Simulation summary

ordered GaTe0.5Se0.5 [P3m1, No. 156], (0001)-plane biaxial strain: +1.6%, cell clamped out of plane
functional: GW (G0W0 from PBE)
theoretical smallest direct gap: 0.664 eV
observed: GaTe0.5Se0.5 (alloy, monoclinic, C2/m): band gap 1.8 eV (nanostructure, photoluminescence)

M-type LuTaO4, at p = 5 GPa
functional: HSE06@PBE
theoretical smallest direct gap: 6.161 eV

ordered ZnSe0.8Te0.2 [I-4m2, No. 119], (100) in-plane biaxial strain of +1%
functional: PBE+D3(BJ)
theoretical smallest direct gap: 0.879 eV

KSn2Br5 [I4/mcm]
functional: PBE
theoretical smallest direct gap: 2.581 eV

PbAl2HfO6 [R32]
functional: HSE06
theoretical smallest direct gap: 4.452 eV

MgSiO3 [R3c], -2.4% uniaxial strain along [1-100], other dimensions held
functional: PBEsol
theoretical smallest direct gap: 5.825 eV
observed: unstrained MgSiO3 (enstatite, Pbca): band gap 8.8 eV (300 K, normal-incidence specular reflectance)

ordered In0.25Ga0.75P [P3m1, No. 156]
functional: GW (G0W0 from PBE)
theoretical smallest direct gap: 1.506 eV

In1 O3 Sc1 [R32, No. 155], (0001) in-plane biaxial strain of -1.5%
functional: PBEsol0
theoretical smallest direct gap: 5.387 eV

O2 Si1 [Pna21, No. 33], +1.6% axial strain along [001] at fixed cross-section
functional: HSE06@PBE
theoretical smallest direct gap: 7.486 eV
observed: unstrained O2 Si1 (P42/mnm): optical gap 8.75 eV (single crystal, 290 K, optical absorption threshold)

rutile (TiO2)
functional: PBEsol
theoretical smallest direct gap: 1.831 eV
observed: smallest direct gap 3.2 eV (rutile)

24R-SiC [R3m], +1.5% biaxial strain in the (0001) plane, other dimensions held
functional: GFN1-xTB (tight binding)
theoretical smallest direct gap: 2.829 eV
observed: unstrained SiC (cubic, F-43m): smallest direct gap 6.0 eV (300 K)

CdSe, sheet
functional: PBE
theoretical smallest direct gap: 1.627 eV

ordered ScIn0.5Ga0.5O3 [R3, No. 146], (0001) in-plane biaxial strain of -0.75%
functional: LDA
theoretical smallest direct gap: 3.891 eV

C2 Si1 Ti1 [P63mc, No. 186], at p = 12 GPa
functional: PBEsol
theoretical smallest direct gap: 0.948 eV

zincblende BP [F-43m, No. 216]
functional: TASK
theoretical smallest direct gap: 3.564 eV
observed: BP (F-43m): smallest direct gap 4.25 eV (film, photo- and electroreflectance)

wurtzite BeO [P63mc, No. 186]
functional: GW (G0W0 from LDA)
theoretical smallest direct gap: 10.64 eV
observed: band gap 10.6 eV (wurtzite)